Calculations on MgZnO2 (P3m1) with PBEsol yield a calculated min. direct gap of 1.693 eV. In experiments on MgZnO2 (alloy, P63mc), the band gap is 4.5 eV (film).
With WC, we obtain for a Cr2WSi6(001) slab (C222) (6.4 Å thick film) (remark: doubtful: it includes the strain energy of another functional's geometry) a surface energy γ of 2.10 J m-2.
With PBE+D2, we obtain for an Al3NP2(11-20) slab (P3m1) (7.2 Å thick film) a VBM depth below vacuum of 5.53 eV.
Calculations on a sheet of SnGeH with PBE yield a cell parameter a of 4.363 angstrom, a b of 7.292 angstrom and an out-of-plane distance between the outermost atoms of 8.669 angstrom.
Calculations on a VTiO4(010) slab (Cmmm) (6.4 Å thick film) with r2SCAN yield a VBM depth below vacuum of 5.37 eV.
Calculations on a neutral hafnium vacancy (V(Hf)) in rutile hafnium oxide (P42/mnm) (in the oxygen-rich limit, using a cell of 24 atoms) with WC (remark: doubtful: it includes the strain energy of another functional's geometry) yield a ΔEf of 7.11 eV.
With r2SCAN, we obtain for Al substituting for Si (site 1 of 8) in TaNbSi4 (P2) (8.33% Al) a density of states within about 0.4 eV of the Fermi energy of 0.274 states/eV per atom.
Calculations on a neutral nitrogen vacancy (V(N)) (next to 3 Si) in GeSi5N8 (I-4) (28-atom simulation cell, with respect to the elemental phases) with LDA (remark: doubtful: it includes the strain energy of another functional's geometry) yield a ΔEf of 5.63 eV.
Calculations on O substituting for P in GaAlPSb (R3m) (1 in 7) with PBEsol yield a cell parameter a of 4.156 angstrom, a lattice parameter c of 19.81 angstrom, an average nearest-neighbor distance at the 4-coordinate dopant site of 2.570 angstrom and a volume change per atom of 0.825 %.
With LDA, we obtain for an atomically thin sheet of MoTaS4 (Pm) (1-layer-thick film) (remark: doubtful: it includes the strain energy of another functional's geometry) a ΔEf of -1.10 eV per atom.
Calculations on a neutral indium-on-scandium antisite defect (In(Sc)) (site 2 of 2) in InSc4N5 (R-3m) (30-atom simulation cell, with respect to the elemental phases) with PBEsol yield a ΔEf of 4.78 eV.
Calculations on a neutral bismuth vacancy (V(Bi)) in bismuth oxysulfide (Fmmm) (25 atoms per supercell) with PBEsol yield an average outward relaxation of the first-neighbor shell around the defect of 0.118 angstrom and a maximum atomic displacement in the host lattice of 0.156 angstrom.
With r2SCAN, we obtain for an atomically thin sheet of GeBiAsSe4 a cell parameter a of 3.918 angstrom, an avg. NN distance rNN of 2.715 angstrom, an out-of-plane distance between the outermost atoms of 10.69 angstrom and an average distance from As to its 6 nearest neighbors of 2.742 angstrom.
With PBE, we obtain for the (001) surface of FeB-type TiSi (Pnma) (7.4 Å film) (remark: doubtful: it includes the strain energy of another functional's geometry) a surface energy γ of 2.41 J m-2.
Calculations on a MoWN2(11-20) slab (P3m1) (8.8 Å thick film) with PBEsol (remark: doubtful: it includes the strain energy of another functional's geometry) yield a surface energy γ of 1.58 J m-2.
With PET-OMat-S (machine-learned potential), we obtain for a neutral sodium vacancy (V(Na)) in Ga4Na (I4/mmm) (in the gallium-rich limit, using a cell of 25 atoms) a ΔEf of 0.32 eV.